LuBi (Pm-3m) | PBEsol | average volume per atom: 26.9 Å3/atom
Mg$_3$Pd$_4$Pb$_2$ (P-3m1) | HSE06 | average volume per atom: 18.1 Å3/atom
Fe$_3$Ni (Immm) | PET-OMat-S (machine-learned potential) | average volume per atom: 11.5 Å3/atom
SiSe$_2$ (Ibam), under 4 GPa | r2SCAN+D3(BJ) | average volume per atom: 23.5 Å3/atom; vs measured: SiSe2 (Ibam) at ambient pressure: volume 28.25 Å³/atom (diffraction)
MnHg3Se4 (P-43m) | PBEsol | average volume per atom: 27.6 Å3/atom
B$_2$S$_2$O$_9$ (C2), under 6 GPa | r2SCAN+D3(BJ) | average volume per atom: 9.4 Å3/atom
WCr$_4$ (I4/m) | MACE-MPA-0 (machine-learned potential) | average volume per atom: 12.8 Å3/atom
rutile MgF$_2$ (P4$_2$/mnm), -1% equibiaxial strain in (001) | PBEsol | average volume per atom: 10.7 Å3/atom; vs measured: unstrained MgF2 (P42/mnm): volume 10.87 Å³/atom (diffraction)